| Crystal | Space group | Case | Method | Remark | Result | experimental value |
|---|---|---|---|---|---|---|
| rhombohedral Al$_{4}$Sc$_{2}$InN$_{7}$ | R3m | under biaxial strain of +1% in the (0001) plane | PET-MAD-S 1.6 (machine-learned potential) | - | mean atomic volume 12.4 A^3/atom | - |
| hexagonal Sn$_{2}$Pd$_{6}$Sc | P$\bar{6}$2m | - | PBEsol | without LO-TO splitting | highest phonon wavenumber at q = 0 (without LO–TO splitting) 257 cm⁻¹ | - |
| rhombohedral TaYb$_{6}$O$_{12}$ | R$\bar{3}$ | - | PBEsol | - | mean atomic volume 12.6 A^3/atom | - |
| rhombohedral TaBiBa$_{2}$O$_{6}$ | - | - | r2SCAN | doubtful: the cell's symmetry or starting geometry may have kept it from a lower structure | CBM effective mass 0.51 m_0 | - |
| rhombohedral Al$_{12}$PtCu | R$\bar{3}$ | - | MACE-MPA-0 (machine-learned potential) | without LO-TO splitting | highest phonon wavenumber at q = 0 (without LO–TO splitting) 300 cm⁻¹ | - |
| trigonal HfSi$_{5}$CGe$_{5}$ | P3m1 | - | PBEsol | - | mean atomic volume 20.3 A^3/atom | - |
| orthorhombic C$_{2}$N$_{2}$S$_{2}$Se | Pnma | under 0.5 GPa | r2SCAN+D3(BJ) | - | cell length a 9.571 Å; b-axis length 12.77 Å; lattice constant c 4.249 Å; theoretical density 2.497 g cm⁻³; average distance from each atom to its closest neighbor 1.461 Å; minimum first-shell coordination distance d$_{min}$ of N 1.163 Å | C2N2S2Se (Pnma): a = 9.89, b = 13.036, c = 4.423 Å (diffraction, on the paper's own axes) |
| tetragonal TiGeO$_{4}$ | I$\bar{4}$ | under biaxial strain of +0.75% in the (001) plane | HSE06 | - | theoretical VBM–CBM gap 6.22 eV | - |